| compound | symmetry | system | theory | mean atomic volume [Å^3/atom] | experimental value |
|---|---|---|---|---|---|
| ordered Cd0.25Hg0.75S0.75Te0.25 | R3m, rhombohedral | - | DFT (PBEsol) | 27.5 | - |
| Sb2Te3 | R-3c | - | SCAN | 35.6 | Sb2Te3 (R-3m): volume 31.97 Å³/atom (302 K, diffraction) |
| Ba3NbFe2S9 | P-3m1, trigonal | at a pressure of 0.5 GPa | PET-OMat-S (machine-learned potential) | 22.1 | - |
| Zr5Te4 | I4/m, tetragonal | under uniaxial strain of +2% in the [100] direction | DFT (PBEsol) | 24.5 | unstrained Zr5Te4 (I4/m): volume 24.74 Å³/atom (293 K, diffraction) |